Computed values

When stannite Cu2ZnSiTe4 (space group I-42m) (-2.4% biaxial strain parallel to (100)) is calculated with DFT-PBEsol, the lowest optical phonon frequency at Γ (imaginary shown as negative) is 46.68 cm⁻¹.
When Rb2SbF5 (space group Cmcm) is calculated with DFT (LDA), the mean atomic volume is 17.3 Å3/atom.
When Cu2HgSnSSe3 (space group Cm) is calculated with r2SCAN+rVV10, the calculated bandgap is 0.00 eV.
We ran TASK on CsH2As (space group C2) and found that its directionally averaged hole effective mass (harmonic mean) is 0.795 m0.
We ran PET-OMAD-S (machine-learned potential) on HfZrVN2 (space group R3m) and found that its lowest optical phonon frequency at Γ (imaginary shown as negative) is 97.09 cm⁻¹.
When ordered Cs0.5Rb0.5InO2 (space group I-4) is calculated with DFT (LDA), the electron band mass is 0.33 m0.
When Ag2ZnIn (space group R3m) is calculated with DFT-PBEsol, the elastic constant C13 is 55.80 GPa, the elastic constant C33 is 69.69 GPa, the elastic constant C44 is 7.61 GPa, the polarization-averaged intraband plasma energy is 7.637 eV, the ħω_p,ab is 7.856 eV and the free-carrier plasma energy in the c direction is 7.178 eV.
Measurements on ScAu4 (I4/m) find a formation enthalpy of -286.5 kJ/mol (high-temperature direct synthesis calorimetry). We ran DFT (r2SCAN) on ScAu4 (space group I4/m) and found that its E_form is -0.59 eV atom⁻¹.